Simulation summary

monoclinic GeSbTe3 (space group #11) | r2SCAN+rVV10 | mean atomic volume 30.2 Å³ per atom
Ca2Pd2Cu, (100) film, about 7 Å thick (on the ordered crystal's own axes), with Ba for the outermost Ca | mBEEF | DOS within ~0.2 eV of EF 0.356 states/eV per atom
BeGeN2 (space group I-42d) | HSE12 | calculated bandgap 4.87 eV [experiment: BeGeN2 (Pmc21): band gap = 4.9 eV (powder, diffuse reflectance)]
orthorhombic RbI3 (space group #62), Cs replacing Rb, substituted fraction x = 1/8 | r2SCAN | substitution energy -0.19 eV
LiBa3SrBi3O12 (space group R-3m) | HSE06 | me* 0.34 m0
orthorhombic Ti4Nb3Pd (space group #47), neutral missing Nb atom (8-fold site), 32 atoms per supercell, pure elements as reference | PET-MAD-S 1.6 (machine-learned potential) | energy of formation 1.53 eV
Mg2Rh3Si (space group Cmmm), (010) surface, 19.0 Å film | PBEsol | DOS within ~0.2 eV of EF 0.322 states/eV per atom
monoclinic MgSc6HfN8 (space group #12), neutral missing Sc atom (site 1 of 3), 48 atoms per supercell, pure elements as reference | PBEsol | energy of formation 9.29 eV
trigonal GaGeS3 (space group #162) | r2SCAN+D3(BJ) | E_f -0.55 eV/atom
monoclinic LiRuPb2O6 (space group #14), N replacing O (site 3 of 3), substituted fraction x = 1/24 | HISS | net spin magnetic moment per cell 6.147 μ_B | largest single-site spin moment (m_max) 1.723 μ_B
Sc3ZnAl2 (space group P4/mmm), (110) surface, 9.3 Å film | vdW-DF3-opt2 (remark: doubtful: the cells may differ in a second way, such as a distortion that only some of them made, so their differences needn't come from the stated change) | work function φ 3.92 eV
orthorhombic Li2FeBr4 (space group #65), neutral missing Br atom (4-fold site), 28 atoms per supercell, pure elements as reference | PBEsol | energy of formation 2.04 eV
tetragonal RuCuAl3 (space group #107), (110) surface plane, 8.8 Å thick | HSE06 | work function φ 4.44 eV
orthorhombic K2PdSe2 (space group #71), neutral missing Se atom, cell size N_atoms = 35 | DSH | calculated maximum gap around the Fermi energy 1.562 eV | calculated highest occupied to lowest unoccupied eigenvalue gap 1.562 eV
tetragonal Ni6InSn (space group #123), neutral missing In atom, cell size N_atoms = 32 | LDA (remark: doubtful) | net spin magnetic moment per cell 4.707 μ_B
Sr4In2Ga (space group R-3m), (10-11) surface, 4.8 Å film | HSEsol (remark: doubtful: it includes the strain energy of another functional's geometry) | specific surface energy 0.64 J/m²
trigonal Sr3Ga3Ge2NbO14 (space group #150) | PBEsol+DMFT | largest screened d-shell local moment in the paramagnetic phase 0.000 μ_B | largest unscreened (instantaneous) d-shell local moment 1.343 μ_B
orthorhombic Ag3PS4 (space group #31), Si replacing S (site 2 of 3), substituted fraction x = 1/16 | r2SCAN+rVV10 | calculated maximum gap around the Fermi energy 0.490 eV | calculated highest occupied to lowest unoccupied eigenvalue gap 0.190 eV [experiment: undoped Ag3PS4 (Pmn21): optical gap = 2.43 eV (at room temperature, by diffuse reflectance)]
monoclinic LaAg8Zn4 (space group #12), neutral interstitial C, 26 atoms per supercell, pure elements as reference | r2SCAN | energy of formation 2.51 eV
monoclinic Sr2Ni6Sn (space group #12) | PBEsol | E_f -0.03 eV/atom
RhNi3 (space group P63/mmc), (10-10) surface, 8.8 Å film | TM | net magnetic moment μ 0.84 Bohr magnetons per atom
Ni2Cu4Al9 (space group P-3m1), Fe substituting for Ni, 1 in 6 | r2SCAN | substitution energy 0.88 eV
trigonal ordered ZrNi2In0.5Ga0.5 (space group #164), (10-10) surface plane, 7.2 Å thick | r2SCAN | work function φ 3.82 eV
monoclinic AgGeAsO5 (space group #15), neutral missing Ag atom, cell size N_atoms = 32 | TM | net spin magnetic moment per cell 1 μ_B | largest single-site spin moment (m_max) 0.193 μ_B
In3AlN3P (space group Cm), (010) surface, 3.6 Å film | LAK | work function φ 4.36 eV
Cu3Si (space group P63/mmc), (0001) surface, 6.1 Å film | HSEsol (remark: doubtful) | DOS within ~0.2 eV of EF 0.269 states/eV per atom
monoclinic TiSi7C8 (space group #8), P replacing C (site 6 of 8), substituted fraction x = 1/16 | PBEsol (remark: doubtful: the moment doesn't fit the electron count, so bands are partly filled on this k-mesh) | net spin magnetic moment per cell 0.819 μ_B | largest single-site spin moment (m_max) 0.236 μ_B
tetragonal TaRhAl2 (space group #123), (110) surface plane, 16.5 Å thick | WC (remark: doubtful: it includes the strain energy of another functional's geometry) | specific surface energy 2.15 J/m²
LaAuInGa2 (space group Imm2), (100) surface, 6.5 Å film | r2SCAN | DOS within ~0.2 eV of EF 0.526 states/eV per atom
orthorhombic ordered Ni2Ge0.5Si0.5 (space group #31), (100) surface plane, 7.5 Å thick | PBEsol | work function φ 5.01 eV
tetragonal BaOsRhP2 (space group #119) | HSE06 | DOS within ~0.4 eV of EF 0.291 states/eV per atom
monoclinic Ru3Ni2Al5 (space group #10) | r2SCAN+rVV10 | DOS within ~0.4 eV of EF 0.272 states/eV per atom